PtCoW2 [Pmm2, no. 25] / HSE06 / theoretical bandgap energy: 0.00 eV
RhTi4 [R-3m, no. 166] / r2SCAN+SOC / formation energy: -0.40 eV atom⁻¹
SnAg4Sb [P4mm, no. 99] / MACE-MPA-0 (machine-learned potential) (remark: without LO-TO splitting) / ω_max(Γ): 128 1/cm
Cd2Zn2S3Te [P3m1] / MACE-MPA-0 (machine-learned potential) / formation energy: -0.58 eV atom⁻¹
NaH2N [P-42_1m, no. 113] / HSE06+D3(BJ) / average volume per atom: 9.0 A^3/atom [lab value: NaH2N (Fddd): volume = 11.79 Å³/atom (diffraction)]
BiLi2Na [R3m, no. 160] / PET-OMat-S (machine-learned potential) / minimum optical phonon frequency ω_min at the Γ point (imaginary modes negative): 86.76 1/cm
BaSrMo2O8 [I-4m2] / r2SCAN / average ε_∞: 3.007 / mean long-wavelength refractive index: 1.734 / birefringence Δn (n_e − n_o): 0.104
PdZrSi [P-62m, no. 189] / r2SCAN+rVV10 / formation energy: -1.01 eV atom⁻¹
SrHN [I4mm] / PBEsol / theoretical smallest direct gap: 1.811 eV
RhBa4AsBrCl [P2/m, no. 10], under uniaxial strain of +2% in the [010] direction / PBEsol / elastic strain energy: 1.656 meV atom⁻¹ / stress along the uniaxial loading direction (positive for tension): 0.778 GPa
TlRb2KCl6 [R-3, no. 148] / GW (G0W0@r2SCAN) / theoretical bandgap energy: 5.14 eV
In2Al3P3Sb2 [R3m] / PET-OMAD-S (machine-learned potential) / formation energy: -0.22 eV atom⁻¹